| compound | space group | system | functional | remark | volume [Å³ per atom] | experiment |
|---|---|---|---|---|---|---|
| C40 titanium disilicide | P6₂22, hexagonal | at 4.5 GPa | WC | - | 13.6 | TiSi2 (Fddd) at ambient pressure: volume = 14.14 Å³/atom (diffraction) |
| Pd₂Se₃ | R-3, rhombohedral | - | DFT (PBEsol) | - | 19.8 | - |
| Fe₃Pt | P2/m, monoclinic | - | BEEF-vdW | - | 13.3 | Fe3Pt (Pm-3m): volume = 12.97 Å³/atom (diffraction) |
| SnSiO4 | F-43m | - | DFT (PBEsol) | - | 22.4 | - |
| RhNi₃Cu₄ | I4/mmm, tetragonal | at 5 GPa | DFT (PBEsol) | - | 11.0 | - |
| scheelite yttrium niobate | - | (001) in-plane biaxial strain of +2% | DFT (LDA) | - | 12.1 | unstrained YNbO4 (C2/c): volume = 12.36 Å³/atom (diffraction) |
| Mn₂FeZn₃ | P4/mmm, tetragonal | - | SevenNet-l3i5 (machine-learned potential) | not the ground state | 13.4 | - |
| γ-iron disilicide | - | - | DFT (LDA) | - | 12.5 | FeSi2 (P4/mmm): volume = 12.47 Å³/atom (diffraction) |
| ordered Mg₀.₅Zn₀.₅CuO₂ | C2, monoclinic | - | SevenNet-l3i5 (machine-learned potential) | - | 11.4 | - |
| SrPt₃B | P4mm, tetragonal | - | TM | - | 16.2 | - |
| Pt₇In₃ | C2/m, monoclinic | - | DFT (PBEsol) | - | 16.2 | - |
| Cd₅BeS₃Te₃ | Cm, monoclinic | (001) in-plane biaxial strain of -3.6% | SevenNet-l3i5+D3(BJ) (machine-learned potential) | - | 26.6 | - |
| W₅Ir | Cmmm, orthorhombic | - | hybrid DFT (HSE06) | - | 15.6 | - |
| Mo₂SnS₂Se₄ | P3m1, trigonal | - | rVV10 | - | 22.5 | - |
| rocksalt strontium oxide | Fm-3m, cubic | - | DFT (PBEsol) | - | 16.8 | volume = 14.99 Å³/atom (diffraction) |
| Al (aluminum) | P6/mmm, hexagonal | - | DFT (PBEsol) | - | 16.9 | Al (Fm-3m): volume = 16.60 Å³/atom (diffraction) |
| RuPdP | F-43m | - | AM05 | - | 14.0 | - |
| ordered Mg₀.₂₅Cd₀.₇₅S₀.₅Se₀.₅ | R3m, rhombohedral | - | PET-MAD-S 1.6 (machine-learned potential) | - | 20.9 | - |
| ordered Hf₀.₅Zr₀.₅WC₂ | P2/m, monoclinic | - | hybrid DFT (HSE06) | - | 11.2 | - |
| W₂Ru₅ | R-3m, rhombohedral | (0001) in-plane biaxial strain of +2.4% | DFT (PBEsol) | - | 14.6 | - |
| scheelite SrWO4 | I41/a | -2.4% biaxial strain in the (110) plane | PET-OMAD-S (machine-learned potential) | - | 14.0 | - |
| NaSbF₆ (sodium hexafluoroantimonate) | Fm-3m, cubic | - | r²SCAN+SOC | - | 17.6 | volume = 17.13 Å³/atom (diffraction) |
| PdTaF6 | Fm-3m | at 6 GPa | PET-MAD-S 1.6 (machine-learned potential) | - | 17.6 | - |
| Te₃Se₄ | C2/m, monoclinic | at 6 GPa | DFT (LDA) | - | 23.4 | - |
| KInP₂S₇ | C2, monoclinic | at 1 GPa | PET-OMat-S (machine-learned potential) | - | 25.2 | KInP2S7 (C2) at ambient pressure: volume = 24.74 Å³/atom (diffraction) |
| C8H6Se2 | P21/c | - | HSE06+D3(BJ) | - | 12.0 | - |
| Ta₂Al₃ | Cmcm, orthorhombic | at 15 GPa | EAM (force field) | doubtful: it relaxed to a cell whose proportions differ from the given one's by over 8% | 16.0 | - |
| Ta₂NbW₂Si₄ | C2/m, monoclinic | - | DFT (PBEsol) | - | 15.3 | - |
| Ge9Si2C | P3m1 | - | DFT (PBEsol) | - | 20.6 | - |
| SnBiS | C2/m, monoclinic | at 3 GPa | rev-vdW-DF2 | - | 27.7 | - |
| ordered ScSbSe₁.₅Te₁.₅ | Imm2, orthorhombic | - | DFT (PBEsol) | - | 26.4 | - |
| C₂H₂N₆O₄ | P2₁/c, monoclinic | at 3 GPa | BEEF-vdW | - | 10.5 | C2H2N6O4 (P21/c) at ambient pressure: volume = 11.47 Å³/atom (293 K, diffraction) |